{"formula": "ε-Ti2N", "sg": "P4_2/mnm", "case": "(100) biaxial strain, ε = -1.2%", "xc": "PET-OMAD-S (machine-learned potential)", "volume [Å³/atom]": 11.9, "experiment": "unstrained Ti2N (P42/mnm): volume 12.37 Å³/atom (diffraction)"}
{"formula": "chalcopyrite ZnGeAs2", "xc": "PET-OMat-S (machine-learned potential)", "volume [Å³/atom]": 23.6, "experiment": "volume 22.40 Å³/atom (diffraction)"}
{"formula": "MgBa2S2Br2", "sg": "I4/mmm", "case": "(001) biaxial strain, ε = +1.2%", "xc": "DFT-HSE06", "volume [Å³/atom]": 29.8}
{"formula": "Ga3In5Se8", "sg": "P3m1", "xc": "MACE-MPA-0+D3(BJ) (machine-learned potential)", "volume [Å³/atom]": 28.2}
{"formula": "Fe2Ba3GeO9", "sg": "P-3m1", "xc": "DFT-r2SCAN", "volume [Å³/atom]": 12.2}
{"formula": "Sn2MgCl6", "sg": "C2/m", "xc": "r²SCAN+rVV10", "volume [Å³/atom]": 26.6}
{"formula": "AuPdCa", "sg": "Imma", "xc": "SevenNet-0 (machine-learned potential)", "volume [Å³/atom]": 20.5}
{"formula": "Mo4TiGe3", "sg": "I4/mmm", "xc": "DFT-PBEsol", "volume [Å³/atom]": 14.9}
{"formula": "Ga5Ir2", "sg": "C2/c", "case": "[010] axis strained uniaxially by -1%", "xc": "HSE03", "volume [Å³/atom]": 16.2}
{"formula": "Zr5C4O", "sg": "Immm", "xc": "SevenNet-0 (machine-learned potential)", "volume [Å³/atom]": 13.0}
{"formula": "InTlNa2Cl4", "sg": "Imma", "xc": "PET-MAD-S 1.6 (machine-learned potential)", "volume [Å³/atom]": 27.3}
{"formula": "Ga7InSe5S3", "sg": "P3m1", "case": "(0001) biaxial strain, ε = -4.5%", "xc": "HSE06+D3", "volume [Å³/atom]": 22.8}
{"formula": "SnInNaTe4", "sg": "I-4", "xc": "MACE-MPA-0 (machine-learned potential)", "volume [Å³/atom]": 38.8}
{"formula": "A15 RhCr3", "case": "(001) biaxial strain, ε = -0.5%", "xc": "r²SCAN+SOC", "volume [Å³/atom]": 12.0}
{"formula": "tetradymite-type Sb2SeTe2", "sg": "R-3m", "case": "-3% biaxial strain in the (11-20) plane", "xc": "rev-vdW-DF2", "volume [Å³/atom]": 29.6, "experiment": "unstrained Sb2SeTe2 (R-3m): volume 30.32 Å³/atom (302 K, diffraction)"}
{"formula": "Al6Te2Se3S", "sg": "P3m1", "case": "(0001) biaxial strain, ε = +1%", "xc": "rev-vdW-DF2", "volume [Å³/atom]": 26.8}
{"formula": "GaAlIn8As10", "sg": "Cm", "xc": "DFT-PBEsol", "volume [Å³/atom]": 27.1}
{"formula": "ZnAu2SiS4", "sg": "I-4", "xc": "PET-MAD-S 1.6 (machine-learned potential)", "volume [Å³/atom]": 20.3}
{"formula": "Zn2GeSiP4", "sg": "I-4", "xc": "DFT-r2SCAN", "volume [Å³/atom]": 19.4}
{"formula": "V2CrRh5", "sg": "Amm2", "case": "Amm2 order with 50% unlike pairs", "xc": "PET-OMat-S (machine-learned potential)", "volume [Å³/atom]": 13.6}
{"formula": "Ga4Ta2Sc", "sg": "I4/mmm", "case": "(001) biaxial strain, ε = -1.5%", "xc": "DFT-PBEsol", "volume [Å³/atom]": 16.5}
{"formula": "CoNb15", "sg": "Cmmm", "xc": "DFT-r2SCAN", "volume [Å³/atom]": 17.5}
{"formula": "Al10WMo", "sg": "P312", "xc": "PET-OMat-S (machine-learned potential)", "volume [Å³/atom]": 15.4}
{"formula": "Ta3W2CN4", "sg": "P3m1", "xc": "DFT-r2SCAN", "volume [Å³/atom]": 10.6}